PET-OMat-S (machine-learned potential) gives Ti₂MgN (space group C2/m, no. 12) (remark: doubtful; without LO-TO splitting) an ω_max(Γ) of 584 cm⁻¹.
vdW-DF2 gives Al₂PtRh (space group P4/mmm, no. 123) (remark: without LO-TO splitting) an ω_max(Γ) of 274 cm⁻¹.
DFT (PBEsol) predicts that HfCu₂P₂ (space group P3̄m1, no. 164) (-0.5% biaxial strain in the (0001) plane) (remark: without LO-TO splitting) has an ω_max(Γ) of 359 cm⁻¹.
PET-MAD-S 1.6 (machine-learned potential) gives Al₁₂Y (space group Fm3̄m, no. 225) (remark: without LO-TO splitting) an ω_max(Γ) of 439 cm⁻¹.
HSE06+D3(BJ) predicts that C₁₂H₁₂CrO₆ (space group R3, no. 146) (at 0.5 GPa) (remark: without LO-TO splitting) has an ω_max(Γ) of 3389 cm⁻¹.
PET-OMat-S (machine-learned potential) predicts that In₂Na₂S₃Te (space group C2, no. 5) (remark: without LO-TO splitting) has an ω_max(Γ) of 303 cm⁻¹.
DFT (PBEsol) predicts that wurtzite LiBr (space group P63mc) (remark: without LO-TO splitting) has an ω_max(Γ) of 335 cm⁻¹. Experimentally, LiBr (Fm-3m) has a highest zone-centre phonon of 171 cm⁻¹ (film, 295 K, far-infrared transmission minimum).
MACE-MPA-0 (machine-learned potential) predicts that ZnAu₅Ba (space group I4̄m2, no. 119) (remark: without LO-TO splitting) has an ω_max(Γ) of 148 cm⁻¹.
DFT (PBEsol) predicts that PdNi₅ (space group P4/mmm, no. 123) (remark: without LO-TO splitting) has an ω_max(Γ) of 289 cm⁻¹.
DFT (PBEsol) gives CaTiS₃ (calcium titanium sulfide) (space group Pm3̄m, no. 221) (remark: without LO-TO splitting) an ω_max(Γ) of 378 cm⁻¹.
SOGGA predicts that Al2SbAs (space group R-3m) (remark: without LO-TO splitting) has an ω_max(Γ) of 384 cm⁻¹.
PET-OMAD-S (machine-learned potential) gives Sb6MoO12 (space group R-3) (remark: without LO-TO splitting) an ω_max(Γ) of 804 cm⁻¹.